First-principles data

orthorhombic Cu$_3$AsSe$_4$ (Pmn2$_1$) by r²SCANh => calculated E$_g$^dir 0.23 eV, density 5.68 g/cm³, energy relative to competing phases -25 meV per atom [experiment: Cu3AsSe4 (I-42m): band gap = 0.88 eV (298 K), density = 5.61 g/cm³]
Sc2NiS (Cmcm) by G₀W₀@r²SCAN => excited-electron lifetime at 2 eV from one-shot GW 3.5 fs, electron inelastic mean free path λ at 2 eV in the G0W0 approximation 0.89 nm, electron inelastic mean free path λ at 5 eV in the G0W0 approximation 0.3 nm, G0W0 quasiparticle lifetime of holes 2 eV below the Fermi level 4.0 fs, inelastic scattering length of holes at 2 eV in the G0W0 approximation 0.5 nm
Ni3RhSi4 (Pm) by r²SCAN, harmonic => lowest optical phonon frequency ω$_{opt}$(Γ) in r2SCAN (< 0 if imaginary) 145 1/cm, highest zone-centre mode frequency from r²SCAN, neglecting LO–TO splitting 435 1/cm, lowest phonon frequency at cell-doubling wave vectors from r2SCAN (negative values denote imaginary modes) 17 1/cm, softest unstable phonon frequency calculated with the r2SCAN functional (negative, or 0 if there is none) 0 1/cm, maximum phonon frequency (r2SCAN) 435 1/cm, centre of gravity of the r²SCAN vibrational density of states 254 1/cm
hexagonal Hf$_5$Si$_3$N(11$\bar{2}$2) (P6$_3$/mcm) by r2SCAN meta-GGA => vacuum work function 3.77 eV
antifluorite K$_2$O by HSE06 hybrid DFT => calculated E$_g$^dir 3.66 eV
ZnGa2S4 (P-42m) by r2SCAN meta-GGA => V/N 20.7 A^3/atom
rutile NbO$_2$ by r2SCAN meta-GGA => density 5.87 g/cm³, energy relative to competing phases 51 meV per atom, atomization energy per atom 6.78 eV/atom, DOS at the Fermi level 0.48 per eV per atom [experiment: density = 5.9 g/cm³ (rutile type); NbO2 (tetragonal, I41/a): cohesive energy = 6.9272 eV per atom (0 K)]
HfCuGe2 (P4/nmm) by r2SCAN meta-GGA => median-to-maximum ratio of the plasma frequencies along the three principal axes 1, α$_{sol}$ (flat surface) 41 %, T$_{vis}$ (daylight, 200 nm thick film) 0.00 %, localized surface plasmon resonance quality factor −ε$_1$/ε$_2$ at 555 nm 0.06, reflectivity at 555 nm 57 %, reflectance difference between polarizations at 555 nm 6 points
orthorhombic Sr$_3$Ir$_2$Sn$_2$ (Pbcm) by r²SCAN+rVV10 => magnetization M 0.00 μ_B/atom
tetragonal Pd$_4$Cu (I4/m), start: r²SCAN by G₀W₀@r²SCAN => excited-electron lifetime at 2 eV from one-shot GW 6.9 fs, electron inelastic mean free path λ at 2 eV in the G0W0 approximation 8.9 nm, G0W0 quasiparticle lifetime of holes 2 eV below the Fermi level 1.6 fs, inelastic scattering length of holes at 2 eV in the G0W0 approximation 0.5 nm, electron inelastic mean free path λ at 5 eV in the G0W0 approximation 2.8 nm
cubic LiPd$_2$Sn (Fm$\bar{3}$m) by r2SCAN meta-GGA => bulk modulus K 120 GPa
orthorhombic Cu$_2$GeTeSe$_2$ (Cmc2$_1$) by r²SCAN+rVV10 => density 5.88 g/cm³, energy relative to competing phases 28 meV per atom, atomization energy per atom 3.58 eV/atom
Sr3Ge2P4 (P21/c) by r²SCAN, of the electrons alone, at long wavelengths => birefringence δ 0.251, refractive index (RI) 2.957
Fe2Al3 (I4/mmm) by r2SCAN meta-GGA => modulus of rigidity 101 GPa, Young's modulus 239 GPa
Ca4Ga3Si (Pmm2) by phonons alone in r²SCAN, at 300 K => electron MFP at room temperature (r²SCAN, incl. SOC correction if any) 5.3 nm, phonon-limited electrical resistivity at room temperature (r2SCAN, including any spin-orbit correction) 47.79 μΩ cm
orthorhombic AgScSe$_2$ (P2$_1$2$_1$2$_1$) by phonons at Γ and the response to a field (r²SCAN) => ε$_{static}$ as supplied to AMSET 21.6, ħω_po 30 meV
SrCd3O4 (Cmmm) by HSE06 hybrid DFT => calculated band gap 1.43 eV
SrCa4(PO4)3F (P63) by HSE06 hybrid DFT => calculated band gap 7.48 eV
TaMoN (P4/nmm) by r2SCAN meta-GGA => plasma energy ħω_p (r2SCAN) 5.53 eV, r2SCAN resistivity of a square wire of width 8 nm at room temperature 23.9 μΩ cm, phonon-limited resistivity at 77 K from the Ziman formula (r2SCAN) 1.71 μΩ cm, Drude momentum relaxation time at room temperature calculated with r²SCAN 12.9 fs, r2SCAN phonon-limited TCR at room temperature 0.386 % per K, maximum-to-minimum directional resistivity ratio from the r²SCAN functional 7.36
hexagonal Nb$_2$AuAl$_3$ (P6$_3$/mmc) by rev-vdW-DF2 => V/N 16.0 A^3/atom
stannite-type Ag2ZnGeS4 (001) surface by r²SCAN+rVV10 (remark: may be polar) => surface energy per unit area 1.34 J/m2
orthorhombic K$_2$NaGaP$_2$ (Ibam) by r2SCAN meta-GGA => κ$_L$ along a at room temperature (BTE, r2SCAN) 2.14 W/m·K, κ$_L$ along b at room temperature (r2SCAN, phonon BTE) 1.43 W/m·K, c-axis lattice thermal conductivity at room temperature from the Boltzmann transport equation with r2SCAN 3.18 W/m·K, phonon mean free path at which the normalized cumulative κ$_L$ reaches 0.5 (BTE with r2SCAN, T = 300 K) 21.4 nm, average lattice thermal conductivity κ$_L$ at room temperature without isotope scattering (Boltzmann transport equation, r2SCAN) 2.26 W/m·K, 4-phonon to total scattering rate ratio for heat-carrying modes (phonon BTE, r2SCAN, 300 K) 10.0 %
Cd3BeS4 (I-42m) by HSE06 with spin-orbit coupling => calculated band gap 2.69 eV
LiI (P63mc), (21-30) surface by r²SCAN+rVV10 => surface energy per unit area 0.22 J/m2
monoclinic Sn$_4$SiS$_6$ (Cc) by HSE06 hybrid DFT => calculated E$_g$^dir 1.79 eV
cubic Cd$_3$BeTe$_4$ (P$\bar{4}$3m) by r²SCAN0, of the electrons alone, at long wavelengths => birefringence δ 0.000, refractive index (RI) 2.579
rhombohedral LaAlO3 (R-3c) by r2SCAN meta-GGA => calculated band gap 4.38 eV [experiment: band gap = 5.6 eV (single crystal, optical measurement)]
tetragonal LaIr$_2$Ge$_2$(103) (P4/nmm) by r2SCAN meta-GGA => surface energy per unit area 1.38 J/m2
V2O3 (C2/c), double counting: following, bands: r2scan, kelvin: 600, wavelength: 633 by r²SCAN+DMFT at 600 K with a U on the anions (remark: as a metal, which may be false) => band gap in the paramagnetic state (DMFT optics) 0.0 eV, 633 nm optical reflectivity within DMFT 12 %, absorption coefficient at a wavelength of 633 nm from dynamical mean-field theory 11.7 per μm, ∫σ$_{DMFT}$(ω)dω/∫σ$_{band}$(ω)dω for ħω below 0.5 eV 18 %, solar absorptivity of the planar metal surface from dynamical mean-field theory 83 %, DMFT luminous transmittance of a 10 nm thick metallic film 79 % [experiment: V2O3 (C2/c): band gap = 0.6 eV (at an unstated temperature)]
rhombohedral CdAlSbTe (R3m), temperature: 300, mass of: Al, mass: 118.2 by Boltzmann equation in r²SCAN+rVV10, with Al's mass set to 118.2 => directionally averaged κ$_L$ at room temperature from the r2SCAN phonon BTE with one element's mass altered 7.02 W/m·K, largest principal value of the r2SCAN BTE lattice thermal conductivity tensor at room temperature with the mass of one element artificially altered 7.32 W/m·K, smallest principal component of the lattice thermal conductivity tensor at room temperature from the Boltzmann transport equation with r²SCAN and a modified mass for one element 6.43 W/m·K, ratio of maximum to minimum directional lattice thermal conductivity at room temperature from the Boltzmann transport equation with r2SCAN and an altered atomic mass for one element 1.14, isotopically pure average lattice thermal conductivity at room temperature (r2SCAN, BTE, one element's mass changed) 7.11 W/m·K, mean relative phonon linewidth at room temperature (BTE, r2SCAN, one element's mass changed) 1.45 %
orthorhombic Sr$_2$ZnS$_3$(210) (Pnma) by r2SCAN meta-GGA => ionization energy 4.72 eV
monoclinic ordered Hf$_{1.5}$Zr$_{0.5}$N(11$\bar{1}$) (Pm) by r2SCAN meta-GGA => surface energy per unit area 2.16 J/m2